When L12 NbRu3 in Pm-3m, #221 is calculated with SCAN, the theoretical bandgap is 0.0 eV. As measured, NbRu3 (phase not stated) has a band gap of 0 eV (a metal, no gap). When the bismuth niobium oxide BiNbO4 in P2/c, #13 is calculated with MACE-MPA-0 (machine-learned potential), the formation energy per atom is -2.2 eV atom⁻¹. When the lanthanum lutetium scandium oxide La3LuSc2O9 in P3m1, #156 ((0001) biaxial strain, ε = -2%) is calculated with DFT (r2SCAN), the electron effective mass m* is 1.74 m₀. We ran DFT (r2SCAN) on the Ir-Pt-Ni-Al compound IrPtNi2Al4 in R-3m, #166 and found that its theoretical bandgap is 0.0 eV. We ran SCAN on ordered Sc0.25In0.25Ga0.5N in P4/mmm, #123 and found that its average DOS within approximately ±0.2 eV of the Fermi level is 0.067 states/eV per atom. We ran OFR2 on L10 CoPt in P4/mmm (-1.5% biaxial strain in the (001) plane) and found that its average DOS within approximately ±0.2 eV of the Fermi level is 0.855 states/eV per atom, its Fermi velocity averaged over the Fermi surface is 4.365 10⁵ m/s, its spin polarisation in the vicinity of the Fermi level is -57.36 %, its largest single-site spin moment (m_max) is 1.891 Bohr magnetons and its average in-plane normal stress (+ tensile, − compressive) is -7.016 GPa. In the lab, CoPt (P4/mmm) shows an ordered moment of 1.7 μB (for Co, on a powder). When Sc4AgNi2Zn in R-3m is calculated with PET-OMat-S (machine-learned potential), the cell volume per atom is 18 Å³/atom. When BeTe in F-43m (+2.4% uniaxial strain along [110]) is calculated with DFT (r2SCAN), the theoretical bandgap is 2.2 eV. Experimentally, unstrained BeTe (F-43m) has a band gap of 2.8 eV.